Calculated properties

MACE-MPA-0+D3(BJ) (machine-learned potential) gives KLiMgSe2 (I-4m2) a lowest q = 0 optical phonon frequency ν_opt (minus sign if imaginary) of 64.09 cm-1. PET-MAD-S 1.6 (machine-learned potential) gives GaB3Sb3As (Pmm2) a lowest q = 0 optical phonon frequency ν_opt (minus sign if imaginary) of 89.59 cm-1. PET-OMat-S (machine-learned potential) gives Pd2AgB (R3m) a lowest q = 0 optical phonon frequency ν_opt (minus sign if imaginary) of 68.29 cm-1. PBEsol predicts that GdTeSe2O (P4/nmm) (lattice parameters set to LaTeSe2O values) has a lowest q = 0 optical phonon frequency ν_opt (minus sign if imaginary) of 31.75 cm-1. MACE-MPA-0 (machine-learned potential) gives NiSiO3 (R-3) a lowest q = 0 optical phonon frequency ν_opt (minus sign if imaginary) of 163.4 cm-1. rVV10 predicts that solid hydrogen peroxide (HO) (+1.6% (110) biaxial strain) has a lowest q = 0 optical phonon frequency ν_opt (minus sign if imaginary) of 96.65 cm-1. PBEsol predicts that In3Ga2Al2Sb7 (I-4m2) has a lowest q = 0 optical phonon frequency ν_opt (minus sign if imaginary) of 29.81 cm-1, an average κL at 300 K of 8.998 W/mK, a phonon thermal conductivity perpendicular to the c-axis at 300 K of 10.69 W/mK and a direction-averaged lattice contribution to the thermal conductivity at 300 K with every element isotopically pure of 9.060 W/mK. PBEsol predicts that Na2Pb2S3 (C2/m) (ε = +1.5% along [001], all other strain components zero) has a lowest q = 0 optical phonon frequency ν_opt (minus sign if imaginary) of 44.90 cm-1, an average high-frequency dielectric constant of 6.660 and a zero-frequency electronic refractive index (directional average) of 2.581. r2SCAN gives Pd2CuAl3 (P-3m1) a lowest q = 0 optical phonon frequency ν_opt (minus sign if imaginary) of 95.28 cm-1. r2SCAN predicts that ScAgCuIn (F-43m) (-1% (001) biaxial strain) has a lowest q = 0 optical phonon frequency ν_opt (minus sign if imaginary) of 103.7 cm-1. N12 predicts that NbAsP (C2/m) (sheared by +3.6% between the [001] and [010] axes) has a lowest q = 0 optical phonon frequency ν_opt (minus sign if imaginary) of 145.1 cm-1. HSE06 predicts that ReFePt (P3m1) (remark: not the ground state; doubtful) has a lowest q = 0 optical phonon frequency ν_opt (minus sign if imaginary) of -34.19 cm-1. r2SCAN predicts that L12 Ni3Ge (-0.8% axial strain in the [111] direction) has a lowest q = 0 optical phonon frequency ν_opt (minus sign if imaginary) of 169.9 cm-1. MACE-MPA-0 (machine-learned potential) predicts that Ti3TaAl4 (C2) has a lowest q = 0 optical phonon frequency ν_opt (minus sign if imaginary) of 99.66 cm-1. SOGGA gives Cs3NaTe (Pm-3m) a lowest q = 0 optical phonon frequency ν_opt (minus sign if imaginary) of 13.69 cm-1. LDA gives aluminum monophosphide (P42/mnm) (+1.5% (100) biaxial strain) a lowest q = 0 optical phonon frequency ν_opt (minus sign if imaginary) of 47.66 cm-1, an average high-frequency dielectric constant of 8.207 and a zero-frequency electronic refractive index (directional average) of 2.865. As measured, unstrained AlP (F-43m) has an electronic permittivity of 7.54. As measured, unstrained AlP (zincblende, F-43m) has a refractive index of 3 (300 K).